crystal; symmetry; case; expt.; functional; remark; highest phonon wavenumber at q = 0 (without LO–TO splitting) [1/cm]
Ni2TiSrSb2; R3m; -; -; PET-OMat-S (machine-learned potential); without LO-TO splitting; 274
TiAlCN; P4/mmm; -; -; PET-OMat-S (machine-learned potential); without LO-TO splitting; 595
InGaN2; P3m1; -1.2% uniaxial strain along [0001]; -; DFT-PBEsol; without LO-TO splitting; 653
Ni2YLaS6; P4/mmm; -; -; PET-MAD-S 1.6 (machine-learned potential); without LO-TO splitting; 431
PbO; -; free-standing 2D crystal, uniaxial Δa/a0 = +2%, with a the shortest lattice vector; -; DFT-PBEsol; without LO-TO splitting; 515
RbBr; Pm-3m; -1% biaxial strain in the (001) plane; RbBr (Fm-3m): highest zone-centre phonon 88 cm⁻¹ (film, far-infrared transmission); PBEsol+D3(BJ); without LO-TO splitting; 95
ordered Hf0.5Zr0.5; P-6m2; under biaxial strain of +3% in the (0001) plane; -; DFT-PBE; without LO-TO splitting; 136
ordered In0.5Al0.5N; P3m1; at the lattice parameters of InGaN2; -; DFT (LDA); without LO-TO splitting; 688